DFT results

KNa2Se3 (Amm2)
functional: PBE+D3(BJ)
calculated E_g^dir: 0.870 eV

Sn2PbBaO6 (P4/mmm)
functional: HSE06@PBE
calculated bandgap: 2.42 eV

HfN (P6_3/mmc)
functional: vdW-DF-cx
DOS(E_F): 0.275 states/eV per atom

Co2AgNi (P4mm)
functional: EAM (force field)
lowest zone-center optical phonon frequency (negative if imaginary): 97.81 1/cm

Co2CaO4 (Pnma), -1% axial strain in the [100] direction
functional: PBEsol
atomic volume: 9.1 Å^3/atom

HgCsSb (P6_3/mmc)
functional: revPBE
atomic volume: 44.5 Å^3/atom

FeLi3N2 (Ibam)
functional: PBEsol
largest N–ligand distance in the first coordination shell: 2.138 Å

cubic HfO2 (Fm-3m)
functional: AM05
hole effective mass (harmonic mean over directions): 0.706 mₑ

WN (P6_3mc)
functional: PBEsol
atomic volume: 11.6 Å^3/atom
measured: WN (P-6m2): volume 10.23 Å³/atom (diffraction)

SnO (Cmce)
functional: r2SCAN
remark: doubtful: it includes the strain energy of another functional's geometry
heat of formation: -1.20 eV/atom
measured: SnO (P4/nmm): formation enthalpy -68.4 kcal/mol (single crystal, 298 K)

B2CS (R3m)
functional: r2SCAN
m_e*: 0.36 mₑ

ZnTe
functional: PBEsol0
calculated E_g^dir: 2.654 eV
measured: band gap 2.26 eV (298 K)

ordered Na2AuSb0.5As0.5 (Amm2), -1.5% (100) biaxial strain
functional: PBE
remark: doubtful
m_e*: 0.13 mₑ

Al2AsSb (P3m1)
functional: PBEsol0
calculated E_g^dir: 1.780 eV

2H-VTe2
functional: rev-vdW-DF2
mass density: 6.742 g cm⁻³
average nearest-neighbor distance: 2.703 Å
lattice parameter along the a axis: 3.589 Å
lattice parameter c: 13.52 Å
average distance from the V site to its 6 nearest neighbors: 2.703 Å

ZnAuSc (Cmcm)
functional: PBEsol
atomic volume: 17.6 Å^3/atom

BiTl (Pm-3m)
functional: r2SCAN
remark: doubtful: it includes the strain energy of another functional's geometry
heat of formation: 0.14 eV/atom

PbSiGe (Cm)
functional: SevenNet-0 (machine-learned potential)
remark: doubtful: it relaxed to a cell whose proportions differ from the given one's by over 8%
heat of formation: 0.27 eV/atom

Hg5LiO3F5 (R3m)
functional: vdW-DF2
remark: doubtful
density of states within about 0.4 eV of the Fermi energy: 0.097 states/eV per atom

Hg2SSe (R-3m)
functional: PBE
remark: doubtful
heat of formation: -0.05 eV/atom

In2Zn2O5 (P6_3/mmc), +1% (0001) biaxial strain
functional: PBEsol+D3
atomic volume: 13.1 Å^3/atom

Al2NiCo (P4/mmm)
functional: PBEsol
density of states within about 0.2 eV of the Fermi energy: 0.616 states/eV per atom
average v_F: 4.045 10⁵ m/s
spin polarisation near the Fermi level: -1.78 %
maximum local spin moment: 0.340 μB

Sn2Eu5P6 (Pbam)
functional: PBE+U
magnetization M: 2.69 Bohr magnetons per atom

ordered PtGe0.5Si0.5 (Pmn2_1), +1.5% axial strain in the [010] direction
functional: LDA
density of states within about 0.2 eV of the Fermi energy: 0.237 states/eV per atom